Simulation summary

vdW-DF-cx gives the (010) surface of orthorhombic Ba₃Al₂Si₂ (Immm, orthorhombic) (10.2 Å slab) (remark: doubtful: it includes the strain energy of another functional's geometry) a surface energy of 1.00 J/m2.
GGA-PBE gives the (001) surface of orthorhombic CoCu₃ (Cmcm, orthorhombic) (3.5 Å slab) (remark: doubtful: it includes the strain energy of another functional's geometry) a surface energy of 2.05 J/m2.
GGA-PBE gives the (001) surface of FeB-type titanium monosilicide (5.0 Å slab) (remark: doubtful: it includes the strain energy of another functional's geometry) a surface energy of 2.37 J/m2.
PET-OMat-S (machine-learned potential) gives tetragonal LiPt₆Cd (P4/mmm, tetragonal) a volume of 15.5 Å³/atom.
RPBE predicts that the (112̄0) surface of trigonal ordered Ga₀.₅Al₀.₅N (P3m1, trigonal) (7.9 Å slab) (remark: doubtful: it includes the strain energy of another functional's geometry) has a surface energy of 1.81 J/m2.
GGA-PBEsol predicts that a thin (112̄0)-oriented layer of BAlN₂ (thickness: approx. 9 Å, indexing: ordered cell, substitution: Sb for outermost Al) has an ionization energy of 4.95 eV.
GGA-PBE gives MnP-type PtGe (Pnma) a volume of 16.8 Å³/atom. When it is measured, the volume is 16.14 Å³/atom (diffraction).
mBJ gives orthorhombic KRb₃Ni₂O₄ (Amm2, orthorhombic) a net moment of 0.40 μB/atom.